Crystal, Symmetry, Case, Method, Remark, Result, experiment
CrNbCSi, R3m, -, GGA-PBEsol, -, mass per unit volume 6.300 g/cm3; avg. NN distance rNN 2.163 Å; unit cell dimension a 2.969 Å; length of lattice vector c 19.16 Å; ⟨d⟩ from the Cr site to its 3 NNs 1.944 Å, -
BiO6RuSr2, Fm-3m, -, GGA-PBEsol, not the ground state, mass per unit volume 6.631 g/cm3; avg. NN distance rNN 2.170 Å; unit cell dimension a 8.350 Å; ⟨d⟩ from the Ru site to its 6 NNs 1.936 Å, -
Pt5Y, P6/mmm, -, GGA-PBEsol, -, mass per unit volume 16.64 g/cm3; avg. NN distance rNN 2.719 Å; unit cell dimension a 5.275 Å; length of lattice vector c 4.407 Å; ⟨d⟩ from the Y site to its 18 NNs 3.306 Å, -
AgNaO, I4/mmm, -, r²SCAN, -, mass per unit volume 4.790 g/cm3; avg. NN distance rNN 2.148 Å; unit cell dimension a 9.415 Å; length of lattice vector c 4.595 Å; ⟨d⟩ from the Na site to its 4 NNs 2.325 Å, "a = 9.52, c = 4.617 Å (diffraction)"
As2BaCa2, P-3m1, -, LDA, -, mass per unit volume 3.933 g/cm3; avg. NN distance rNN 2.993 Å; unit cell dimension a 4.791 Å; length of lattice vector c 7.803 Å; ⟨d⟩ from the As site to its 7 NNs 3.125 Å, -
Ca3O4Zn, Pm-3m, -, r²SCAN, -, mass per unit volume 4.005 g/cm3; avg. NN distance rNN 2.347 Å; unit cell dimension a 4.695 Å; d_min(Zn–any atom) 2.347 Å, -
LuScSi2O7, C2/m, C2 order with 67% unlike pairs, r²SCAN, -, mass per unit volume 4.862 g/cm3; avg. NN distance rNN 1.722 Å; unit cell dimension a 10.33 Å; b 8.653 Å; length of lattice vector c 6.656 Å; lattice parameter β (conventional cell) 116.9 degrees, -
O5Ta2, Pbam, -, GGA-PBE, -, mass per unit volume 5.838 g/cm3; avg. NN distance rNN 1.869 Å; unit cell dimension a 5.784 Å; b 12.03 Å; length of lattice vector c 3.613 Å; d_min(Ta–any atom) 1.822 Å, O5Ta2 (phase not stated): density 8.2 g/cm³ (printed as specific gravity)
ordered CdSe0.5Te0.5, P4/mmm, -, r²SCAN, -, mass per unit volume 6.957 g/cm3; avg. NN distance rNN 2.952 Å; unit cell dimension a 4.174 Å; length of lattice vector c 5.910 Å; ⟨d⟩ from the Cd site to its 6 NNs 2.953 Å, -
GeO4Ti, Pmn21, -, GGA-PBE, -, mass per unit volume 4.990 g/cm3; avg. NN distance rNN 1.921 Å; unit cell dimension a 2.935 Å; b 9.150 Å; length of lattice vector c 4.572 Å; ⟨d⟩ from the Ti site to its 6 NNs 1.971 Å, -
SnSrHf2O6, P4/mmm, -, GGA-PBEsol, -, mass per unit volume 7.971 g/cm3; avg. NN distance rNN 2.214 Å; unit cell dimension a 4.094 Å; length of lattice vector c 8.193 Å; ⟨d⟩ from the Sn site to its 12 NNs 2.915 Å, -
LiNi2Si, P63/mmc, -, GGA-PBEsol, -, mass per unit volume 5.326 g/cm3; avg. NN distance rNN 2.324 Å; unit cell dimension a 3.853 Å; length of lattice vector c 7.394 Å; ⟨d⟩ from the Li site to its 14 NNs 2.685 Å, -
CoCu2, I4/mmm, -, GGA-PBEsol, -, mass per unit volume 9.362 g/cm3; avg. NN distance rNN 2.449 Å; unit cell dimension a 2.449 Å; length of lattice vector c 11.01 Å; ⟨d⟩ from the Co site to its 12 NNs 2.492 Å, -
FeMn3, Pmmm, -, GGA-PBEsol, doubtful, mass per unit volume 8.963 g/cm3; avg. NN distance rNN 2.422 Å; unit cell dimension a 2.434 Å; b 3.442 Å; length of lattice vector c 4.879 Å; ⟨d⟩ from the Mn site to its 12 NNs 2.437 Å, -
Al10FeTa, P312, -, GGA-PBEsol, -, mass per unit volume 4.649 g/cm3; avg. NN distance rNN 2.698 Å; unit cell dimension a 4.871 Å; length of lattice vector c 8.805 Å; ⟨d⟩ from the Fe site to its 12 NNs 2.737 Å, -
AuBSi, P63/mmc, -, GGA-PBEsol, -, mass per unit volume 9.546 g/cm3; avg. NN distance rNN 2.268 Å; unit cell dimension a 3.454 Å; ⟨d⟩ from the Au site to its 12 NNs 2.814 Å, -